Simulation summary

Hf2SSeTe2 (Cm, monoclinic), ultrathin sheet, 1L / PBE+D3(BJ) / E_vac − EF: 4.8 eV
BInNP (P3m1, trigonal), (11-20) surface, 5.1 Å thick layer / PW91 / calculated minimum vertical band gap: 0.593 eV
Ge3Si3N8 (Cc), Al substituting for Ge (site 1 of 3), 1 in 6 / DFT (PBE) / calculated widest gap in the density of states around EF: 3.233 eV / calculated electronic gap between occupied and empty levels: 0.000 eV
B2 AuZn / PET-OMAD-S (machine-learned potential) / mean atomic volume: 15 Å³ per atom [experimental value: volume = 15.48 Å³/atom (diffraction)]
ReRu (P3m1, trigonal), Pt(Ru) (site 3 of 5), 20% Pt substitution / revPBE+SOC / near-Fermi-level density of states (DOS, window half-width ≈ 0.4 eV): 0.814 states/eV per atom
CoAgAl4 (R-3m) / SevenNet-l3i5 (machine-learned potential) / lowest optical phonon frequency at Γ (imaginary shown as negative): 80.80 cm-1
BaMn2P2, thin (101)-oriented layer, thickness ≈ 7 Å, As substituted for the outermost P / DFT (PBEsol) / near-Fermi-level density of states (DOS, window half-width ≈ 0.2 eV): 0.786 states/eV per atom / spin polarization near EF: -50.55 % / maximum site-projected spin moment: 2.740 μB
MgCdSn2O6 (R3), Cu substituting for Mg, 1 in 4 / DFT (PBE) / length of lattice vector a: 5.460 Å / lattice constant c: 14.64 Å / ⟨d⟩ from the doped site to its 6 NNs: 2.184 Å / relative change in volume per atom: 0.155 %